First-principles data

DFT-r2SCAN gives hexagonal LuCoGe (#189) a V/N of 17.0 Å^3/atom.
DFT (LDA) gives trigonal Zr4N3Cl2 (#164) a V/N of 14.4 Å^3/atom.
rev-vdW-DF2 predicts that Ba4O3 (R-3m) has a V/N of 25.7 Å^3/atom.
DFT-r2SCAN gives 1T-lithium vanadium disulfide a V/N of 15.8 Å^3/atom. Experiment gives LiVS2 (P-3m1) a volume of 15.19 Å³/atom (diffraction).
r²SCAN+rVV10 gives tetragonal BeAl2Se4 (#111) a V/N of 22.0 Å^3/atom.
r²SCAN+U predicts that orthorhombic NiPd2O3 (#66) has a V/N of 12.0 Å^3/atom.
PBE0 predicts that triclinic Ba9Si12O15(CN2)6N8 (#1) has a V/N of 15.6 Å^3/atom.
r²SCAN+U gives MoO3-II (P21/m) a V/N of 13.0 Å^3/atom. In experiments on MoO3 (Pnma), the volume is 12.68 Å³/atom (293 K, diffraction).
r²SCAN+rVV10 gives hexagonal InCTe (#187) a V/N of 27.0 Å^3/atom.
DFT-r2SCAN gives tetragonal Ti2TaFe2NiAs3 (#119) a V/N of 14.7 Å^3/atom.
DFT-r2SCAN predicts that hexagonal Hf3Ta2CuSn3 (#193) has a V/N of 19.3 Å^3/atom.
r²SCAN+rVV10 gives tetragonal Sr3Sn2O5S2 (#139) a V/N of 16.4 Å^3/atom.
r²SCAN+rVV10 predicts that orthorhombic KNaAl2Bi2Sb6 (#31) has a V/N of 32.1 Å^3/atom.
DFT (LDA) predicts that orthorhombic LiSi2As3 (#36) has a V/N of 20.8 Å^3/atom.
DFT-r2SCAN gives rhombohedral KZrS2 (#166) a V/N of 22.5 Å^3/atom.
r²SCAN+U predicts that Mn2HfO6 (P-31m) has a V/N of 10.3 Å^3/atom.
DFT-r2SCAN gives tetragonal TaMo2Sn (#131) a V/N of 17.1 Å^3/atom.
r²SCAN+rVV10 gives tetragonal Zn4SbAsI2 (#121) a V/N of 28.4 Å^3/atom.
DFT-r2SCAN predicts that Mg2GaSbN4 (I-4) has a V/N of 12.9 Å^3/atom.
r²SCAN+rVV10 gives triclinic Tl2ReTcS4 (#1) a V/N of 23.5 Å^3/atom.
HSEsol gives trigonal AlSnPO6 (#149) a V/N of 9.0 Å^3/atom.
r²SCAN+U predicts that tetragonal SrMg30NiO32 (#123) has a V/N of 9.6 Å^3/atom.
DFT-r2SCAN predicts that tetragonal LiLaMg2 (#131) has a V/N of 25.8 Å^3/atom.
DFT-r2SCAN predicts that monoclinic lanthanum metaborate (#5) has a V/N of 10.2 Å^3/atom. As measured, LaB3O6 (C2/c) has a volume of 10.53 Å³/atom (diffraction).